Computed values

- NbAu2 [No. 63]: PBEsol volume 16.9 Å³ per atom [expt.: NbAu2 (P6/mmm): volume 16.69 Å³/atom (diffraction)]
- Ni3PdC [No. 221]: r2SCAN volume 10.7 Å³ per atom
- PtAuGa [P63/mmc], on the lattice of PtNiGa: r2SCAN mean distance to the nearest neighbour 2.481 Å, mean distance from the Au site to its 3 nearest neighbours 2.367 Å
- AgCu2Pt [I-4m2]: PBEsol resistivity at 300 K 3.3 μΩ cm
- CsZn2BO3Cl2 [No. 155], (0001) biaxial strain, ε = -0.5%: PBEsol volume 22.6 Å³ per atom
- ScInN2 [P2/m]: LDA (remark: without LO-TO splitting) highest zone-center phonon frequency 615 cm⁻¹
- MnGa [No. 198]: PBEsol+DMFT largest lasting moment of a d shell in the paramagnet 2.918 μB, largest instantaneous moment of a d shell 3.232 μB
- W3Te5O [No. 8]: r2SCAN+rVV10 lowest optical phonon at the zone centre (negative if imaginary) 57.44 cm⁻¹
- ordered Cs1.5K0.5LiP [No. 6]: PET-OMat-S+D3(BJ) (machine-learned potential) lowest optical phonon at the zone centre (negative if imaginary) 46.37 cm⁻¹
- SrZn2O3 [No. 71]: r2SCAN+D4 lowest optical phonon at the zone centre (negative if imaginary) 95.88 cm⁻¹, mean electronic relative permittivity 4.139, long-wavelength refractive index (mean over directions) 2.034
- CrIr3 [No. 10]: SevenNet-l3i5 (machine-learned potential) (remark: not the ground state) volume 14.0 Å³ per atom
- Hg2Cu3S3Te2 [R3m]: MACE-MPA-0 (machine-learned potential) formation energy -0.08 eV per atom
- CuCd2GaSe4 [No. 82], under biaxial strain of -3.6% in the (110) plane, other dimensions fixed: r2SCAN calculated smallest direct gap 0.689 eV
- Rb2NaLi3H6 [No. 5]: PBEsol static dielectric constant 10.3
- GePb5C2 [R3m]: PET-MAD-S 1.6 (machine-learned potential) shear modulus (Hill average) 6.66 GPa, Young's modulus (Hill average) 18.92 GPa, elastic constant C11 62.33 GPa, elastic constant C12 30.08 GPa, elastic constant C13 25.41 GPa, elastic constant C33 66.16 GPa
- Sc2ZnGa [Fm-3m]: r2SCAN density of states within about 0.2 eV of the Fermi level 0.611 states/eV per atom, mean Fermi velocity 3.501 10⁵ m/s
- Ti2PtN [No. 166]: LDA density of states within about 0.2 eV of the Fermi level 0.598 states/eV per atom, mean Fermi velocity 3.338 10⁵ m/s
- Mg2B2C [No. 12]: PBEsol formation energy 0.38 eV per atom
- YSc2AlN4 [No. 6]: SevenNet-l3i5 (machine-learned potential) lowest optical phonon at the zone centre (negative if imaginary) 101.3 cm⁻¹
- SrSnSeO6 [No. 149]: PBEsol elastic constant C33 113.9 GPa, elastic constant C44 40.75 GPa, Poisson's ratio (Hill average) 0.296, longitudinal speed of sound in a polycrystal 5.663 km/s, transverse speed of sound in a polycrystal 3.048 km/s, elastic Debye temperature 423.9 K
- CaMgTl2Cl6 [No. 148]: LDA formation energy -1.83 eV per atom
- CuMn2InTe4 [No. 121]: PBEsol hole mass (harmonic mean over directions) 2.275 m_e, shear modulus (Hill average) 14.61 GPa, Young's modulus (Hill average) 39.64 GPa, largest spin moment on one atom 4.068 μB, Poisson's ratio (Hill average) 0.357
- TaWV2C4 [No. 156]: PBEsol (remark: doubtful) resistivity at 300 K 72.0 μΩ cm
- Ba2CaScSb2 [No. 115]: PBEsol elastic constant C33 48.21 GPa, elastic constant C44 2.05 GPa, Poisson's ratio (Hill average) 0.375
- Mg3V2O8 [Cmce], +1% biaxial strain in the (100) plane: r2SCAN+rVV10 energy relative to the unstrained cell 1.761 meV/atom, mean in-plane stress, positive in tension 2.567 GPa
- BiSc3In2N6 [No. 156]: PBEsol hole mass (harmonic mean over directions) 0.559 m_e
- La2YHf [No. 47]: r2SCAN volume 31.4 Å³ per atom
- AgInGa4Te4Se4 [No. 111]: SevenNet-0 (machine-learned potential) volume 29.6 Å³ per atom
- GaSnSe3 [P-31m], +1.5% biaxial strain in the (0001) plane: LDA (VWN) calculated band gap 0.00 eV
- AgCu2Ti [No. 119]: PBEsol lowest optical phonon at the zone centre (negative if imaginary) 143.1 cm⁻¹, resistivity from phonons at 300 K (in the basal plane) 27.31 μΩ cm, resistivity from phonons at 300 K (along c) 61.42 μΩ cm, electron-phonon coupling constant λ 0.386, electrons' mean free path at 300 K 3.777 nm
- Nb6CN2 [P-31m]: HISS+SOC calculated band gap 0.00 eV
- EuB2 [No. 139], lattice fixed to that of EuC2: PBEsol density of states within about 0.2 eV of the Fermi level 1.287 states/eV per atom, mean Fermi velocity 2.206 10⁵ m/s, spin polarisation near the Fermi level 59.94 %, largest spin moment on one atom 6.277 μB